First-principles data

SrMnSb2 (P4/nmm), (101) surface, 8.1 Å film; HSEsol (remark: not the ground state; doubtful: it includes the strain energy of another functional's geometry); surface energy 0.91 J/m2
(1 1 0)-oriented VCo₂Ga₃ surface (P4/mmm), 3.9 Å thin film; DFT (r2SCAN); surface energy 1.71 J/m2
TiVCrMn (P4mm), (110) surface, 6.1 Å film; DFT (r2SCAN) (remark: doubtful: the cells may be in different spin or electronic states, so their differences needn't come from the stated change); density of states within about 0.2 eV of the Fermi level 0.809 states/eV per atom
(1 0 0)-oriented AlAsO₄ surface (Cmmm), 6.0 Å thin film; DFT (r2SCAN); theoretical band gap 0.29 eV
Cd₂OS (Pmmn); DFT (r2SCAN); volume 17.6 Å³/atom
LiFeW2O8 (C2/c); vdW-DF2 (remark: not the ground state); largest spin moment on one atom 3.938 μB [experiment: ordered moment = 4.2 μB (for Fe, give or take 0.1, the amplitude of a nearly circular cycloid, at 5 K, by neutron diffraction, on a powder)]
In4GaAl2As7 (Cm), neutral As vacancy (site 4 of 7), 42-atom cell; hybrid DFT (HSE06) (remark: doubtful); theoretical widest gap near the Fermi level 1.071 eV; net spin moment of the cell 0.250 μB; largest spin moment on one atom 0.032 μB
ZrNi2Si2 (I4/mmm), Sn substituting for Si, 1 in 10; hybrid DFT (HSE06); substitution energy 1.88 eV
Mg₃Pd₄Al₂ (P-3m1), neutral Mg vacancy defect (8-fold site), supercell size: 36 atoms, reference: pure elements; DFT-PBEsol; formation energy 2.04 eV
CaCr₂HfO₆ (R3), Sn-for-Cr substitution (site 1 of 2), 1 out of 8; DFT (r2SCAN); net spin moment of the cell 4 μB; largest spin moment on one atom 2.741 μB
LaAlGeO₅ (C2/c), neutral Al vacancy defect, supercell size: 48 atoms, reference: pure elements; DFT-PBEsol (remark: doubtful); formation energy 11.83 eV
stannite Cu₂ZnGeSe₄, Ga-for-Cu substitution, 1 out of 8; r2SCAN+rVV10; substitution energy 0.81 eV
ZrPtSSe3 (Pm), neutral Pt-on-Zr antisite, 24-atom cell; r2SCAN0; theoretical widest gap near the Fermi level 1.631 eV; theoretical gap between filled and empty levels 1.631 eV
AuCuSi (F-43m), Co-for-Cu substitution, 1 out of 8; DFT (r2SCAN); density of states within about 0.4 eV of the Fermi level 0.381 states/eV per atom
Sc₅Ti₃N₈ (R-3m), In-for-Sc substitution (site 1 of 3), 20% In doping; r2SCAN+SOC; density of states within about 0.4 eV of the Fermi level 0.266 states/eV per atom
InAl₄P₅ (Cm); PET-OMAD-S+D3(BJ) (machine-learned potential); bulk modulus 84 GPa